DFT results

LAK run on YPtSb [F-43m], (110) surface, 6.9 Å film (remark: doubtful) finished: WF = 3.68 eV
DFT (LDA) run on MnZn [Pm-3m], (110) surface, 6.2 Å film finished: WF = 4.77 eV
DFT-r2SCAN run on (010) CoFe₂Mn surface [#44], 8.1 Å thick film (remark: doubtful: it includes the strain energy of another functional's geometry) finished: surface energy σ = 2.30 J/m2
DFT-PBE run on ZrAl₂K₂O₆ [#166] finished: direction-averaged optical dielectric constant = 3.233, long-wavelength refractive index n_∞ averaged over polarisation directions = 1.798, Δn (n_e − n_o) = -0.044
WC run on NiAs-type VP [P63/mmc] finished: calculated electronic band gap = 0.00 eV
DFT-PBE run on Lu₈Te [#189] finished: density of states within about 0.4 eV of the Fermi energy = 1.044 states/eV per atom
DFT-r2SCAN run on tetragonal InTe, Al at the In position (Al_{In}) (4-fold site), x_Al = 25% finished: lattice parameter along the a axis = 8.605 Å, length of lattice vector c = 7.000 Å, mean distance between the dopant and its 4 nearest neighbours = 2.654 Å, volume change per atom = -2.831 %
DFT-PBE run on ScAlN2 [P4/mmm], (110) surface, 4.3 Å film finished: surface energy σ = 1.04 J/m2
DFT-PBE run on Pt₆ZrLi [#123] finished: lattice parameter along the a axis = 3.993 Å, length of lattice vector c = 7.815 Å, calculated density = 16.91 g/cm3, average nearest-neighbour interatomic distance = 2.768 Å, mean nearest-neighbour (NN) distance of lithium for a coordination number of 12 = 2.774 Å
DFT-PBEsol run on Sc₂MgSe₄ [#141], Cu at the Mg position (Cu_{Mg}), site fraction 1/4 finished: substitution energy E_sub = 2.62 eV
DFT-PBEsol run on Mg2TiGeO6 [R3], neutral Ti vacancy, 40-atom cell, from the pure elements finished: energy of formation = 15.12 eV
DFT-PBEsol run on CuSn4 [Ccce], (110) surface, 11.1 Å film finished: density of states within about 0.2 eV of the Fermi energy = 0.466 states/eV per atom
DFT-PBE run on Ga₃P₂As [#36] finished: calculated direct gap E_g,dir = 0.982 eV
vdW-DF-cx run on (112̄0) Ga₂NP surface [#160], 3.5 Å thick film finished: IP = 5.57 eV
DFT-PBEsol run on MnNb₂, film with its surfaces parallel to the (0001) planes, ~11 Å thick ({111} of the parent cubic lattice) finished: WF = 3.51 eV
DFT-r2SCAN run on Al₃As₂P [#119] finished: average volume per atom = 22.0 A^3/atom
AM05 run on Pb₂SnCo₃Th₃ [#38] finished: density of states within about 0.4 eV of the Fermi energy = 0.543 states/eV per atom
DFT (LDA) run on MnP, film with its surfaces parallel to the (100) planes, approx. thickness 8 Å, As instead of the outermost P (remark: doubtful) finished: WF = 4.85 eV
DFT-PBEsol run on RhCo [P63/mmc], (10-10) surface, 4.5 Å film finished: WF = 5.06 eV
DFT-PBEsol run on CuAl [R-3m], (11-20) surface, 4.1 Å film finished: WF = 4.59 eV
DFT-PBE run on Zn₃Hg₂PbSe₆ [#8] finished: lattice parameter along the a axis = 15.32 Å, lattice constant b = 4.165 Å, length of lattice vector c = 11.26 Å
DFT-PBEsol run on CdBiS2Br [C2/m], (010) surface, 4.0 Å film finished: surface energy σ = 0.23 J/m2
PBE+D3(BJ) run on (112̄0) ordered Ba₀.₅Ca₀.₅F₂ surface [#166], 8.4 Å thick film (remark: doubtful: it includes the strain energy of another functional's geometry) finished: surface energy σ = 0.47 J/m2
PBE+D3(BJ) run on Bi₂ZnSe₄ [#166], isolated sheet, 2-layer slab finished: IP = 5.28 eV
DFT-r2SCAN run on ordered In₀.₂₅Al₀.₇₅As [#8] (remark: doubtful: it includes the strain energy of another functional's geometry) finished: enthalpy of formation = -0.55 eV/atom
PET-MAD-S 1.6 (machine-learned potential) run on ordered Ga₀.₂Al₀.₈P [#8], In at the Al position (In_{Al}) (site 1 of 4), site fraction 1/12 finished: substitution energy E_sub = 0.85 eV
DFT-PBEsol run on CuBi2 [I4/mcm], (101) surface, 11.0 Å film finished: calculated electronic band gap = 0.00 eV
DFT-PBEsol run on TiO₂ [#62] finished: average volume per atom = 16.5 A^3/atom; vs experimental value: TiO2 (P42/mnm): volume = 10.41 Å³/atom (diffraction)
RPBE run on Cr₂NiSe₄ [#227] (remark: doubtful) finished: calculated electronic band gap = 0.00 eV
DFT-PBEsol run on GeHfO₄ [#11] finished: enthalpy of formation = -2.58 eV/atom
DFT-PBE run on Al₂ScLaO₆ [#44], neutral missing Sc atom (v_{Sc}), 40-atom simulation cell finished: total spin moment m_s of the cell = 3 μ_B, maximum local spin moment = 0.254 μ_B
DFT-r2SCAN run on (0001) hexagonal TaSi₂ surface, 4.4 Å thick film finished: WF = 4.34 eV; vs experimental value: TaSi2 (P6222): work function = 4.71 eV (298 K)